Calculated properties

A neutral vacancy on the Br sublattice in trigonal GeBrI (P3m1) (27-atom simulation cell) was studied in rev-vdW-DF2 (remark: doubtful: the moment doesn't fit the electron count, so bands are partly filled on this k-mesh), where its net spin moment of the cell equals 0.750 μB and its largest spin moment on one atom equals 0.075 μB.
A freestanding sheet of monoclinic VYS6 (Pm) (number of layers: 1) was studied in rev-vdW-DF2, where its mean distance to the nearest neighbour equals 2.291 Å, its height between the outermost atoms equals 6.325 Å, its lattice constant a equals 3.397 Å and its lattice constant b equals 5.101 Å.
Within r²SCAN, a (110)-oriented orthorhombic Sn2Ni2TiHf surface (Pmn21) (11.5-Å-thick slab) is found to have a surface energy of 2.22 J/m².
A P-on-S substitution (site 3 of 3) in trigonal MoWS3Se (P3m1) (with 3.7% phosphorus) was studied in PBE+D3(BJ) (remark: doubtful), where its net spin moment of the cell equals 0.498 μB and its largest spin moment on one atom equals 0.029 μB.
Within r²SCAN, a vanadium-on-Cr substitution in cubic GaCr3 (Pm-3n) (1 out of 24) is found to have a density of states within about 0.4 eV of the Fermi level of 0.616 states/eV per atom.
AgReO4 (I41/a) was studied in r²SCAN, where its volume equals 13.9 Å³ per atom. Experimentally, it has a volume of 14.18 Å³/atom (297 K, diffraction).
monoclinic Ni3CoFe2 (C2) was studied in GGA-PBE, where its formation energy equals -0.03 eV per atom.
Within GGA-PBE, Cl substituting for S (site 1 of 3) in a sheet of NbMoS3Se (5.56% Cl) (remark: doubtful: the average over energy may be far from the value at the Fermi level itself, and can even change the other way) is found to have a density of states within about 0.4 eV of the Fermi level of 0.411 states/eV per atom.
The (11-20) surface of rhombohedral yttrium orthoaluminate (YAlO3) (R-3c) (10.6-Å-thick slab) was studied in GGA-PBEsol, where its ionization energy equals 6.44 eV.
monoclinic SnPb4Te4S (C2/m) was studied in MACE-MPA-0 (machine-learned potential), where its shear modulus (Hill average) equals 20.55 GPa, its Young's modulus (Hill average) equals 52.38 GPa, its highest zone-centre vibration of the computed cell equals 156.7 cm⁻¹ and its energy of mixing from Pb4SnTe5 and Pb4SnS5 in the C2/m structure equals 9.738 meV/atom.
Within GGA-PBEsol, a (110)-oriented cubic RuAl2 surface (Fm-3m) (10.2-Å-thick slab) is found to have a work function of 4.49 eV.
Within PET-OMAD-S (machine-learned potential), a freestanding sheet of monoclinic WTaS2Te2 (Cm) (number of layers: 1) (remark: doubtful: it includes the strain energy of another functional's geometry) is found to have a formation energy of -0.55 eV per atom.
Within GGA-PBEsol, a (110)-oriented fcc copper surface (7.6-Å-thick slab) is found to have a mean distance to the nearest neighbour of 2.464 Å, a distance between the film's outermost nuclei of 6.156 Å and a shortest distance between two atoms of 2.463 Å.
A freestanding sheet of Bi3ScSb4Se4Te8 was studied in GGA-PBE, where its energy of mixing from BiSbSeTe2 and ScSbSeTe2 as such sheets equals -7.004 meV/atom.
hexagonal Al4B4N4AsP3 (P-6m2) was studied in MACE-MPA-0+D3(BJ) (machine-learned potential) (remark: doubtful: it relaxed to a cell whose proportions differ from the given one's by over 8%), where its formation energy equals -0.42 eV per atom.
Within HSE06@PBE, the (100) surface of Ga2AlAs3 (Imm2) (10.0 Å film) is found to have a theoretical band gap of 1.40 eV.
a (11-20)-oriented wurtzite aluminum antimonide surface (P63mc) (4.4-Å-thick slab) was studied in LAK, where its theoretical band gap equals 1.82 eV. In the lab, bulk AlSb (F-43m) shows a band gap of 1.63 eV (300 K).
Within GGA-PBEsol, alpha-cristobalite germanium dioxide (P41212) is found to have a lattice constant a of 4.980 Å, a lattice constant c of 7.188 Å, a density of 3.898 g/cm³, a mean distance to the nearest neighbour of 1.754 Å and a shortest distance between two atoms of 1.754 Å. In the lab, GeO2 (P41212) shows a = 4.99, c = 7.06 Å (α-cristobalite type). In the lab, GeO2 (α) shows a density of 6.239 g/cm³.
Within BLYP, the (11-20) surface of O3-type NaCrS2 (R-3m) (5.3 Å film) (remark: doubtful: it includes the strain energy of another functional's geometry) is found to have a surface energy of 0.66 J/m².
A freestanding sheet of monoclinic BiSbTe3 (C2/m) (N = 2 layers) was studied in PBE+D3(BJ), where its theoretical band gap equals 0.46 eV.
rhombohedral zinc silicon nitride (ZnSiN2) (R3m) was studied in SevenNet-l3i5 (machine-learned potential) (remark: without LO-TO splitting), where its highest zone-center phonon equals 1022 cm⁻¹.
Within GGA-PBE, a sheet of Sn2PtSSe5 (Cm) (2 layers) (remark: doubtful) is found to have an ionization energy of 5.65 eV.
a (110)-oriented tetragonal ordered W0.5Mo0.5Si2 surface (P4/mmm) (4.5-Å-thick slab) was studied in GGA-PBEsol, where its work function equals 4.48 eV.
The (10-11) surface of rhombohedral GST124 (GeSb2Te4) (R-3m) (3.7-Å-thick slab) was studied in GGA-PBE (remark: doubtful: it includes the strain energy of another functional's geometry), where its surface energy equals 0.30 J/m².